First-principles data

Compound	Space group	System	Functional	Remark	Result	lab value
tetragonal BaIn2Ga2 intermetallic	I4/mmm, No. 139	-	r²SCAN	-	lattice constant a 4.788 Å; lattice constant c 11.30 Å; density 6.494 g/cm³; mean distance to the nearest neighbour 2.882 Å; shortest distance from Ba to its first shell of neighbours 3.616 Å; longest distance from Ba to its first shell of neighbours 3.703 Å	-
rhombohedral francium osmium fluoride FrOsF6	R-3m, No. 166	-	HSE06	-	lattice constant a 8.273 Å; lattice constant c 8.387 Å; density 5.284 g/cm³; mean distance to the nearest neighbour 2.053 Å	-
BaPtAu4	Cmmm	at 4 GPa	r²SCAN	-	lattice constant a 5.705 Å; lattice constant b 9.754 Å; lattice constant c 4.480 Å; density 14.92 g/cm³; mean distance to the nearest neighbour 2.838 Å; shortest distance from Au to its first shell of neighbours 2.728 Å	-
trigonal rubidium cadmium bismuth iodide RbCdBiI6	P312, No. 149	at 4.5 GPa	r²SCAN	-	lattice constant a 7.574 Å; lattice constant c 6.973 Å; density 5.601 g/cm³; mean distance to the nearest neighbour 2.973 Å; shortest distance from Cd to its first shell of neighbours 2.918 Å; longest distance from Cd to its first shell of neighbours 2.918 Å	-
monoclinic HfPb2 intermetallic	P2_1/m, No. 11	-	GGA-PBEsol	-	lattice constant a 4.268 Å; lattice constant b 4.405 Å; lattice constant c 8.087 Å; density 13.42 g/cm³; mean distance to the nearest neighbour 3.078 Å; mean distance from Hf to its 12 nearest neighbours 3.283 Å	-
TaMoCo2	Cmmm	-	r²SCAN	-	lattice constant a 5.364 Å; lattice constant b 7.280 Å; lattice constant c 2.712 Å; density 12.38 g/cm³; mean distance to the nearest neighbour 2.636 Å	-
trigonal magnesium orthosilicate	P-3m1, No. 164	-	r²SCAN	-	lattice constant a 5.925 Å; lattice constant c 4.774 Å; density 3.219 g/cm³; mean distance to the nearest neighbour 1.767 Å; mean distance from Si to its 4 nearest neighbours 1.646 Å	Mg2SiO4 (phase not stated): density = 3.21 g/cm³ (orthorhombic)
cubic VFe3 intermetallic	Pm-3m, No. 221	+1% axial strain in the [111] direction	r²SCAN	doubtful	lattice constant a 3.623 Å; density 7.633 g/cm³; mean distance to the nearest neighbour 2.545 Å; shortest distance from V to its first shell of neighbours 2.545 Å; longest distance from V to its first shell of neighbours 2.578 Å; mean transverse strain -0.898 %	-
AgAl	Pmmn	-	GGA-PBEsol	-	lattice constant a 3.038 Å; lattice constant b 3.885 Å; lattice constant c 5.452 Å; density 6.960 g/cm³; mean distance to the nearest neighbour 2.697 Å	-
monoclinic Cu2In2S3Te	C2, No. 5	-	r²SCAN	-	lattice constant a 12.78 Å; lattice constant b 5.712 Å; lattice constant c 5.679 Å; density 5.184 g/cm³; mean distance to the nearest neighbour 2.394 Å; β of the conventional cell 116.2 °	-
trigonal Cd4Mg2Se5Te	P3m1, No. 156	at 0.5 GPa	r²SCAN	-	lattice constant a 4.339 Å; lattice constant c 21.18 Å; density 4.908 g/cm³; mean distance to the nearest neighbour 2.638 Å; mean distance from the Mg site to its 4 nearest neighbours 2.626 Å	-
MgGeP2	I-42d	-	r²SCAN	-	lattice constant a 5.765 Å; lattice constant c 10.62 Å; density 2.991 g/cm³; mean distance to the nearest neighbour 2.384 Å; shortest distance from Mg to its first shell of neighbours 2.540 Å; longest distance from Mg to its first shell of neighbours 2.540 Å	MgGeP2 (sphalerite, F-43m): density = 2.92 g/cm³ (298 K, X-ray)
InAl2As2Sb	P3m1	-	r²SCAN	-	lattice constant a 4.234 Å; lattice constant c 10.36 Å; density 4.548 g/cm³; mean distance to the nearest neighbour 2.512 Å	-
orthorhombic BeZn3S2Se2	Cmm2, No. 35	ε_biax = +1% in the (001) plane	r²SCAN	-	lattice constant a 7.692 Å; lattice constant b 7.736 Å; lattice constant c 5.338 Å; density 4.467 g/cm³; mean distance to the nearest neighbour 2.262 Å; shortest distance from Be to its first shell of neighbours 2.164 Å	-
zinc silicate-II	-	-	HSE06	-	lattice constant a 7.030 Å; lattice constant c 6.471 Å; density 4.628 g/cm³; mean distance to the nearest neighbour 1.731 Å; mean distance from Si to its 4 nearest neighbours 1.636 Å	a = 7.007, c = 6.464 Å (diffraction structure refinement); Zn2SiO4 (rhombohedral, R-3): density = 4.2 g/cm³
tetragonal cesium sodium lithium selenide Cs2NaLiSe2	P-4m2, No. 115	-	GGA-PBEsol	-	lattice constant a 4.813 Å; lattice constant c 7.924 Å; density 4.104 g/cm³; mean distance to the nearest neighbour 3.091 Å	-
tetragonal lithium cadmium lead oxide Li2CdPbO4	I-42m, No. 121	-	r²SCAN	-	lattice constant a 5.165 Å; density 6.553 g/cm³; mean distance to the nearest neighbour 2.022 Å	-
rhombohedral Sb2ScAlO6	R3m, No. 160	-	r²SCAN	-	lattice constant a 5.612 Å; lattice constant c 14.33 Å; density 5.246 g/cm³; mean distance to the nearest neighbour 1.955 Å; shortest distance from Sc to its first shell of neighbours 1.999 Å; longest distance from Sc to its first shell of neighbours 2.251 Å	-
rhombohedral GaSF	R3m, No. 160	-	HSE06+D3	-	lattice constant a 3.640 Å; lattice constant c 15.23 Å; density 3.442 g/cm³; mean distance to the nearest neighbour 1.937 Å	-
RbAg3Te2	P-3m1	-0.8% biaxial strain in the (0001) plane	r²SCAN	-	lattice constant a 5.868 Å; lattice constant c 7.335 Å; density 5.044 g/cm³; mean distance to the nearest neighbour 2.859 Å; shortest distance from Rb to its first shell of neighbours 3.741 Å; longest distance from Rb to its first shell of neighbours 3.741 Å	-
monoclinic beryllium zinc selenide Be2ZnSe3	Cc, No. 9	ε_biax = +1.2% in the (001) plane	r²SCAN	-	lattice constant a 6.595 Å; lattice constant b 11.46 Å; lattice constant c 6.481 Å; density 4.607 g/cm³; mean distance to the nearest neighbour 2.279 Å; shortest distance from Be to its first shell of neighbours 2.243 Å	-
rhombohedral ordered MgSe0.5Te0.5	R3m, No. 160	-	r²SCAN	-	lattice constant a 4.384 Å; lattice constant c 21.55 Å; density 3.545 g/cm³; mean distance to the nearest neighbour 2.634 Å	-
1T-SnSe2	P-3m1	-	r²SCAN+D3(BJ)	-	lattice constant a 3.825 Å; lattice constant c 6.228 Å; density 5.822 g/cm³; mean distance to the nearest neighbour 2.712 Å; shortest distance from Sn to its first shell of neighbours 2.712 Å; longest distance from Sn to its first shell of neighbours 2.712 Å	a = 3.83 Å (CdI2-type layered, single crystal, HRTEM), density = 6.01 g/cm³ (trigonal)
trigonal indium gallium telluride InGaTe	P3m1, No. 156	-1% axial strain in the [0001] direction	r²SCAN	-	lattice constant a 4.248 Å; lattice constant c 5.272 Å; density 6.292 g/cm³; mean distance to the nearest neighbour 2.944 Å; shortest distance from In to its first shell of neighbours 2.995 Å; longest distance from In to its first shell of neighbours 3.146 Å	-